Calculated properties

According to r2SCAN+rVV10, NbZr3O8 in R-3m (at 2.5 GPa) (remark: doubtful: the average over energy may be far from the value at the Fermi level itself, and can even change the other way) has a near-Fermi-level density of states (DOS, window half-width ≈ 0.4 eV) of 0.321 states/eV per atom.
According to GGA-PBEsol, Ge1 Os4 Si3 in R3 (-3% biaxial strain in the (11-20) plane) has a length of lattice vector c of 8.114 Å, a mass density of 14.41 g cm⁻³, an avg. NN distance rNN of 2.384 Å, a minimum first-shell distance around Os of 2.353 Å, a distance from osmium to the furthest atom in its first coordination sphere of 2.973 Å and an out-of-plane strain ε⊥ for the (11-20) orientation of 2.556 %.
According to GLLB-SC, Ge2 Sb1 Sc1 Te5 in P3m1 (-1% uniaxial strain along [1-100]) has an electron band mass of 0.47 m0.
At the GGA-PBE level, B1 Co1 Fe1 in Fmmm shows a cell parameter a of 4.198 Å, a lattice constant b of 7.053 Å, a length of lattice vector c of 7.221 Å, a mass density of 7.802 g cm⁻³ and an avg. NN distance rNN of 2.137 Å.
At the GGA-PBEsol level, Cd1 Mg2 O4 Zn1 in Cm shows an electron band mass of 0.21 m0.
At the GGA-PBEsol level, TlAsGe2N4 in I-4 (at 4 GPa) shows a volumetric strain of -3.865 %.
At the WC level, tetragonal zircon BiVO4 (+2.4% uniaxial strain along [110]) shows an electron band mass of 1.22 m0.
According to GGA-PBE, Al1 Bi1 Fe2 O6 in R3 has a cell parameter a of 5.267 Å, a length of lattice vector c of 14.13 Å, a mass density of 6.508 g cm⁻³, an avg. NN distance rNN of 1.991 Å, a minimum first-shell distance around Fe of 1.945 Å and a distance from iron to the furthest atom in its first coordination sphere of 2.211 Å.
At the MS2 level, Ge1 Si1 in Pmma shows a bulk elastic modulus of 89 GPa.
According to GGA-PBE, Fe2RuPd2Ni3 in Pmm2 has a magnetic moment per atom of 1.17 μB/atom.
At the rev-vdW-DF2 level, Cd1 S1 in P63/mmc shows a lowest zone-centre optic mode frequency (negative when imaginary) of 56.19 cm-1.
At the GGA-PBE level, Al1 In1 Te2 in R-3m (+2.4% uniaxial strain along [11-20]) shows a cell parameter a of 4.161 Å, a length of lattice vector c of 23.18 Å, a mass density of 5.603 g cm⁻³, an avg. NN distance rNN of 2.969 Å, a minimum first-shell distance around Al of 2.840 Å and a distance from aluminum to the furthest atom in its first coordination sphere of 2.885 Å.
At the revPBE level, rock-salt ZrN in Fm-3m (-0.75% uniaxial strain along [001]) shows a theoretical electronic band gap of 0.00 eV. Measurements on unstrained ZrN (Fm-3m) find a band gap of 0 eV (a metal, no gap).
According to GGA-PBEsol, a sheet of Mo1 Se2 has an ionization potential of 5.39 eV.
According to GGA-PBEsol, Ba1 O6 Pb1 Ti2 in Amm2 (-0.75% biaxial strain in the (001) plane) has an electron band mass of 0.73 m0.
According to MACE-MPA-0 (machine-learned potential), Cs2SnPbCl6 in P4/mmm has a mean atomic volume of 36.9 Å³/atom.
According to PBE+U, RbCo2F7 in Cmmm has a cell parameter a of 6.152 Å, a lattice constant b of 11.14 Å and a length of lattice vector c of 3.920 Å.
According to r²SCAN, a sheet of Au2 Fe1 S4 Si1 has a theoretical electronic band gap of 0.77 eV.
At the HSE level, Pb2 S1 Se1 in Pmmm shows a theoretical minimum direct energy gap of 0.875 eV. When PbS0.5Se0.5 (alloy, Fm-3m) is measured, the band gap is 0.33 eV (300 K).
According to GGA-PBEsol, As1 In1 in Pa-3 has a theoretical electronic band gap of 0.00 eV. When As1 In1 (zinc blende, F-43m) is measured, the band gap is 0.42 eV.
According to MACE-MPA-0 (machine-learned potential), C2 N3 Nb4 W1 in P-6m2 has a bulk elastic modulus of 392 GPa.
At the mBJ level, Al3 As2 In1 P2 in Pmm2 shows an electron band mass of 0.33 m0.
According to HSE06@PBE, willemite-II Si3N4 in I-43d (+1.12% shear strain between [001] and [110]) has a theoretical electronic band gap of 5.45 eV. Experimentally, unstrained Si3N4 (amorphous) has a band gap of 5.0 eV (298 K).
At the LDA level, MnGeO3 in R3c shows a maximum local spin moment of 4.697 μ_B. Measurements on MnGeO3 (orthopyroxene (enstatite type), Pbca) find an ordered moment of 4.04 μB (for Mn, 4.2 K, second Mn sublattice, neutron diffraction).